Compound	Symmetry	System	Functional	Remark	Top optical phonon [cm-1]	experiment
LaPd4Zn	No. 65	biaxially strained by -4.5% in the (100) plane, cell otherwise fixed	PET-OMat-S (machine-learned potential)	without LO-TO splitting	296	-
MgPbSSe	No. 123	lattice fixed to that of MgCdSSe	HSE	without LO-TO splitting	245	-
NbAu4	No. 87	ε_[001] = -1.6%, uniaxial	GGA-PBEsol	without LO-TO splitting	167	-
ordered Mg0.4Cd0.6S0.6Te0.4	No. 160	ε_[11-20] = +0.8%, uniaxial	GGA-PBEsol	without LO-TO splitting	361	-
K2AcLaSe4	No. 10	-	MACE-MPA-0 (machine-learned potential)	without LO-TO splitting	152	-
RuNO2F6	No. 65	1.5 GPa	r2SCAN+D3(BJ)	without LO-TO splitting	2454	-
ordered Hg0.25Zn0.75S	No. 8	1 GPa	MACE-MPA-0 (machine-learned potential)	without LO-TO splitting	312	-
LaNbO4	No. 88	ε_[001] = +3%, uniaxial	r²SCAN	without LO-TO splitting	809	LaNbO4 (C2/c): highest zone-centre phonon = 803 cm⁻¹ (at room temperature, by Raman spectroscopy, on a polycrystal)
ordered GaP0.75Sb0.25	No. 38	-	PET-MAD-S 1.6+D3(BJ) (machine-learned potential)	without LO-TO splitting	362	-
Ta2MoAu	No. 225	-	LDA	without LO-TO splitting	200	-
Hf2In2N	No. 166	-	PET-MAD-S 1.6 (machine-learned potential)	without LO-TO splitting	513	-
TaW4	No. 166	(11-20)-plane biaxial strain: +2%	HSE	without LO-TO splitting	206	-
PSF3	No. 31	-	r2SCAN+D4	without LO-TO splitting	952	-
NiAg8	No. 139	-	PET-OMat-S (machine-learned potential)	without LO-TO splitting	158	-
ordered Cs0.5K0.5Br	No. 166	3 GPa	BLYP+D3	without LO-TO splitting	143	-
CdO	No. 225	biaxially strained by +1.6% in the (001) plane, cell otherwise fixed	r²SCAN	without LO-TO splitting	266	unstrained CdO (rocksalt, Fm-3m): highest zone-centre phonon = 262 cm⁻¹ (infrared measurements)
TiAgZnAl	No. 47	-	GGA-PBEsol	without LO-TO splitting	331	-
BaSiN2	No. 122	biaxially strained by +2.4% in the (110) plane, cell otherwise fixed	r²SCAN	without LO-TO splitting	952	-
SrHSI	P63mc	on the lattice of SrHSBr	r²SCAN	without LO-TO splitting	2704	-
Ga2Al2AsSb3	P3m1	-	HSE	without LO-TO splitting	338	-
Al4AsBi3	No. 25	-	MACE-MPA-0 (machine-learned potential)	without LO-TO splitting	285	-
ordered Ge0.5Sn0.5S0.75Se0.25	No. 160	[1-100]–[0001] shear strain: +1.12%	GGA-PBEsol	without LO-TO splitting	245	-
Sb2O2Se	No. 139	-	BEEF-vdW	without LO-TO splitting	397	-
V10InGa	C2/m	+2% biaxial strain in the (100) plane	PET-OMAD-S (machine-learned potential)	without LO-TO splitting	324	-